Simulation summary

Formula, Symmetry, Method, Remark, Result, measured
SrCu₉Zn₂, I4₁/amd, "r2SCAN, for the best-conducting or the mean polarisation", above a zero of ε1 at 7.17 eV that is too damped to count, energy of the lowest plasmon for the best-conducting or the mean polarisation 10.51 eV, -
CdTe, P6₃mc, HSE06 hybrid DFT, -, volume 35.4 Å³ per atom, CdTe (F-43m): volume = 34.01 Å³/atom (diffraction)